Task: estimate the r²SCAN result for Zn17CrW18N36 (space group C2/m).
Answer: shear elastic modulus 92 GPa and Young's modulus of elasticity 249 GPa

Task: estimate the r²SCAN result for Zr6F (space group R-3) (no spin).
Answer: density 6.44 g/cc, E_coh per atom 5.61 eV per atom and density of states at the Fermi level 1.085 per eV per atom

Task: estimate the HSE06 result for orthorhombic SnS (space group Pnma).
Answer: calculated direct gap E_g^dir 1.32 eV and calculated fundamental gap including spin–orbit effects 1.09 eV
In the lab, it shows a smallest direct gap of 1.5 eV (orthorhombic alpha) and a band gap of 1.1 eV.

Task: estimate the band alignment in G0W0 (on r2SCAN's bands) result for a (100) slab of cubic Sr3CdO4 (space group Pm-3m) (remark: from the mean of two faces 0.9 eV apart).
Answer: IP (G0W0) 4.90 eV and G0W0 electron affinity of the most stable surface 2.81 eV

Task: estimate the a hydrogen-like model (on r2SCAN's band mass) result for Na in an interstitial position in lime (CaO) (remark: a hydrogen-like estimate).
Answer: E_C − E_D 0.04 eV and trap depth of the deepest defect level, relative to the nearest band edge 0.04 eV

Q: What does r²SCAN give for BaMgO2 (space group P3121)?
A: The density is 4.74 g/cc, the formation energy ΔE_cp relative to the most competing phases is 55 meV per atom and the E_coh per atom is 5.17 eV per atom.

Task: estimate the r²SCAN result for a dilute Pt solute in Ir2B (space group P63/mmc).
Answer: dilute heat of solution of Pt 0.12 eV, platinum solution energy E_sol at saturation 0.38 eV and change in supercell volume due to one Pt atom 1.1 Å3

Task: estimate the r2SCAN+D3 result for the (010) surface of Cs2Ag2ZrTe4 (space group C222).
Answer: semi-local DFT ionization potential (IP) 2.46 eV and E_vac − E_CBM (semilocal DFT) 0.82 eV

Q: What does r²SCAN give for Ta3GaC2 (space group P63/mmc) (no spin)?
A: The formation energy per atom is -0.63 eV per atom.

Q: What does r2SCAN, quasi-harmonic to first order give for orthorhombic ZrInSn (space group Cmcm)?
A: The r2SCAN-calculated average linear thermal expansivity at T = 300 K is 12.5 ×10⁻⁶ K⁻¹, the linear thermal expansivity α averaged from 300 K to 1000 K using the r2SCAN meta-GGA is 12.9 ×10⁻⁶ K⁻¹, the r2SCAN Grüneisen parameter γ at 300 K is 1.84 and the isochoric temperature derivative of pressure at 300 K from r2SCAN is 3.28 MPa/K.

Task: estimate the r2SCAN+U result for orthorhombic ZnNiGeO4 (space group Imma).
Answer: density 6.09 g/cc and formation energy ΔE_cp relative to the most competing phases 49 meV per atom

Task: estimate the r²SCAN result for Nowotny–Juza LiMgAs.
Answer: formation energy per atom -0.90 eV per atom

Q: What does r2SCAN+U give for Nd8MnCr7O24 (space group P-1)?
A: The volume per atom is 11.6 Å3/atom.

Q: What does RPBE give for a (112) slab of tetragonal Fe6GeSi (space group P4/mmm) (remark: relaxed again to a c axis 8% shorter than its try's)?
A: The DFT (RPBE) adsorption energy for O* is -0.639 eV.

Q: What does r2SCAN+rVV10 give for triclinic MnGa3(NO2)4(NO3)16 (space group P1) (remark: the magnetic order is undecided)?
A: The largest site-resolved magnetic moment is 3.31 μ_B, the net magnetization is 0.05 T and the energy gain of the FM state over the most stable alternative spin configuration is 0.0 meV per magnetic atom.

Task: estimate the r2SCANh result for triclinic NaLa8Ag7O16 (space group P-1).
Answer: calculated fundamental gap including spin–orbit effects 3.94 eV, density 5.73 g/cc and formation energy ΔE_cp relative to the most competing phases 20 meV per atom

Q: What does r²SCAN give for a (10-10) slab of trigonal Sr3ZnNb2O9 (space group P-3m1) (remark: may be polar)?
A: The surface energy per unit area is 1.67 J/m².

Q: What does r²SCAN give for O in an interstitial position in orthorhombic Sc4As3Te (space group Cmmm)?
A: The binding energy of a single interstitial O atom is 2.58 eV, the excess volume of the cell with one added O atom over the pristine cell is 14.1 Å3 and the change in total magnetization of the cell upon insertion of one O atom is 0.00 μ_B.

Task: estimate the an optimally tuned hybrid (PBE-based) result for wolframite-type InTaO4.
Answer: tuned percentage of short-range HF exchange 23.7 % and WF spread Ω for the orbital used to tune the hybrid 1.10 Å²

Task: estimate the r2SCAN+rVV10 result for rhombohedral HgInAsSe (space group R3m).
Answer: volume per atom 28.5 Å3/atom

Q: What does r2SCAN+rVV10 give for orthorhombic La2ZnO4 (space group Pnma)?
A: The self-trapped electron level depth is 2.44 eV and the stabilization energy due to electron self-trapping is 0.88 eV.

Q: What does r²SCAN give for a (011) slab of orthorhombic CuAsTe (space group Pnma)?
A: The work function Φ is 5.01 eV.

Q: What does r2SCAN+U ΔSCF, scaled to measurement give for monoclinic La4Al2O9 (space group P2_1/c)?
A: The estimated energy of the first Ce³⁺ 4f–5d absorption band is 3.12 eV.

Task: estimate the r2SCAN+U result for tetragonal CrHfF6 (space group I4/mmm).
Answer: volume per atom 17.3 Å3/atom

Task: estimate the r²SCAN result for the (110) surface of CeRhGe3 (space group I4mm).
Answer: surface energy per unit area 1.18 J/m²

Task: estimate the HSE06 result for tetragonal CuInGeS4 (space group I-4).
Answer: calculated direct gap E_g^dir 2.44 eV and calculated fundamental gap including spin–orbit effects 2.43 eV

Task: estimate the r2SCAN, without spin-orbit coupling, over all directions result for monoclinic InGa2AlO6 (space group Cm).
Answer: conduction-band effective mass 0.29 mₑ

Q: What does PBEsol give for KSn3Te4 (space group Cmmm)?
A: The density is 5.86 g/cc and the density of states at the Fermi level is 0.45 per eV per atom.

Q: What does r²SCAN give for monoclinic CaGe(PO4)2 (space group C2/c)?
A: The formation energy per atom is -2.52 eV per atom.

Q: What does a fit to the RPA's screening (on r2SCAN's bands) give for triclinic K2Y2B2P4O16(OH)2 (space group P-1)?
A: The screening parameter μ is 1.40 Å⁻¹.

Q: What does r²SCAN give for hexagonal Hf36NiSi17C18 (space group P-6m2)?
A: The volume per atom is 15.5 Å3/atom.

Task: estimate the r2SCAN+rVV10 result for a neutral vacancy on the Te sublattice in orthorhombic Y4AgTe (space group Pnma).
Answer: vacancy-induced change in total magnetic moment 2.8 μ_B